Calculated properties

At the DFT-r2SCAN level, TaNi₆Sn [P4/mmm] shows a ΔEf of -0.24 eV/atom.
At the DFT-HSE06 level, TaW2N3 [Cm] (remark: doubtful: it includes the strain energy of another functional's geometry) shows a ΔEf of -0.44 eV/atom.
According to MACE-MPA-0 (machine-learned potential), LaSc₂NSe₂ [P3̄m1] has a ΔEf of -1.65 eV/atom.
At the PET-OMat-S (machine-learned potential) level, LaPtCu₂ [R3m] shows a ΔEf of -0.50 eV/atom.
According to SevenNet-l3i5 (machine-learned potential), RhNiAl₂ [P4/mmm] has a ΔEf of -0.87 eV/atom.
According to DFT-PBEsol, K₂Ag₄BiAs [Pmm2] has a ΔEf of -0.10 eV/atom.
According to r2SCAN+SOC, AgTlTe [Pnma] (remark: doubtful: it includes the strain energy of another functional's geometry) has a ΔEf of -0.22 eV/atom. In the lab, it shows a formation enthalpy of -63.59 kJ/mol, or -0.2197 eV/atom (298 K, EMF).
At the AM05 level, ZrVBi [I4/mmm] (remark: doubtful: it includes the strain energy of another functional's geometry) shows a ΔEf of -0.11 eV/atom.
At the DFT-PBEsol level, Ti₃Fe₂Ga₃ [P6̄2m] shows a ΔEf of -0.46 eV/atom.
At the DFT-PBEsol level, Hf₃NbAl₂C₂ [P3m1] shows a ΔEf of -0.70 eV/atom.
According to revTPSS, Zr₂GaSi₂ [C2/c] (remark: doubtful: it includes the strain energy of another functional's geometry) has a ΔEf of -0.82 eV/atom.
At the DFT (LDA) level, SrPd₂Si₂ [I4/mmm] shows a ΔEf of -0.82 eV/atom.
According to DFT-PBEsol, ordered SrBr₁.₇₅Cl₀.₂₅ [Pm] has a ΔEf of -2.32 eV/atom.
According to DFT-r2SCAN, ordered PbS₀.₈Te₀.₂ [R3̄m] has a ΔEf of -0.64 eV/atom.
According to WC, Mg2HgZnSe4 [P-4m2] has a ΔEf of -0.80 eV/atom.
According to DFT-HSE06, Al₄BNPAs₃ [Cm] has a ΔEf of -0.28 eV/atom.
At the PET-MAD-S 1.6 (machine-learned potential) level, Na₂H₂S [C2/c] shows a ΔEf of -0.72 eV/atom.
According to vdW-DF-cx, L21 NbCo₂Sn has a ΔEf of -0.12 eV/atom.
At the SevenNet-l3i5 (machine-learned potential) level, MgMn₂Au₃ [P4/mmm] (remark: not the ground state; doubtful: it relaxed to a cell whose proportions differ from the given one's by over 8%) shows a ΔEf of -0.21 eV/atom.
At the DFT-PBEsol level, NbMoGe2 [P3m1] shows a ΔEf of -0.22 eV/atom.
According to SevenNet-l3i5 (machine-learned potential), Zr3C2N [I4/mmm] has a ΔEf of -1.19 eV/atom.
At the PET-MAD-S 1.6 (machine-learned potential) level, ordered CuIn₀.₅Ga₀.₅Se₂ [I4̄] shows a ΔEf of -0.47 eV/atom.
At the MACE-MPA-0 (machine-learned potential) level, DyCoSi3 [I4mm] shows a ΔEf of -0.67 eV/atom.
According to r2SCAN+D3(BJ)-ATM, BaSnSb2O8 [P-3m1] has a ΔEf of -1.72 eV/atom.